First-principles data

## paraelectric thiourea (CH₄N₂S), at a pressure of 8 GPa
HSE06+D3 results
lattice constant a: 6.355 angstrom
b: 7.797 angstrom
lattice parameter c: 5.164 angstrom
density: 1.976 g/cm3
average nearest-neighbor distance: 1.135 angstrom
shortest bond length from C to its first coordination sphere: 1.320 angstrom
observed: CH4N2S (Pnma): a = 7.657, b = 8.588, c = 5.485 Å (diffraction, on the paper's own axes)

## Ga₄CdO₇ in C2/c, no. 15
DFT (r2SCAN) results
lattice constant a: 12.97 angstrom
b: 9.127 angstrom
lattice parameter c: 5.610 angstrom
density: 5.202 g/cm3
average nearest-neighbor distance: 1.868 angstrom
∠(a, c) of the conventional cell: 104.6 °

## MoV₂CrN₄ in P3m1, no. 156, P3m1 ordering, 9% unlike pairs
DFT (r2SCAN) results
lattice constant a: 2.755 angstrom
lattice parameter c: 10.71 angstrom
density: 7.218 g/cm3
average nearest-neighbor distance: 2.055 angstrom

## ordered Hf₀.₅Zr₀.₅CuGa in P-6m2, no. 187
DFT (r2SCAN) results
lattice constant a: 4.191 angstrom
lattice parameter c: 12.80 angstrom
density: 9.145 g/cm3
average nearest-neighbor distance: 2.569 angstrom
shortest bond length from Cu to its first coordination sphere: 2.420 angstrom
longest Cu–X distance (X = first-shell neighbor): 2.423 angstrom

## Cu₂AgMn in R-3m, no. 166, at a pressure of 15 GPa
DFT (r2SCAN) results
lattice constant a: 4.144 angstrom
lattice parameter c: 10.18 angstrom
density: 9.538 g/cm3
average nearest-neighbor distance: 2.537 angstrom
shortest bond length from Mn to its first coordination sphere: 2.536 angstrom
longest Mn–X distance (X = first-shell neighbor): 2.551 angstrom

## Sc₃P₂Bi in P6₃/mmc, no. 194, under uniaxial strain of -4.5% in the [0001] direction
DFT (r2SCAN) results
lattice constant a: 3.892 angstrom
lattice parameter c: 19.18 angstrom
density: 5.357 g/cm3
average nearest-neighbor distance: 2.693 angstrom
shortest bond length from Sc to its first coordination sphere: 2.620 angstrom
longest Sc–X distance (X = first-shell neighbor): 2.690 angstrom

## Ba2RuFeO6 in Fm-3m, -0.75% uniaxial strain along [111]
DFT (r2SCAN) results
lattice constant a: 8.025 angstrom
density: 6.782 g/cm3
average nearest-neighbor distance: 2.154 angstrom
shortest bond length from Ba to its first coordination sphere: 2.827 angstrom
longest Ba–X distance (X = first-shell neighbor): 2.846 angstrom
mean lateral strain ε_lat: 0.181 %

## NiAs-type SnIr, (11-20)-plane biaxial strain: +1.5%
DFT (r2SCAN) results
lattice constant a: 4.021 angstrom
lattice parameter c: 5.727 angstrom
density: 13.10 g/cm3
average nearest-neighbor distance: 2.708 angstrom
shortest bond length from Ir to its first coordination sphere: 2.708 angstrom
longest Ir–X distance (X = first-shell neighbor): 2.864 angstrom
observed: unstrained SnIr (B8_1, P63/mmc): a = 3.98 Å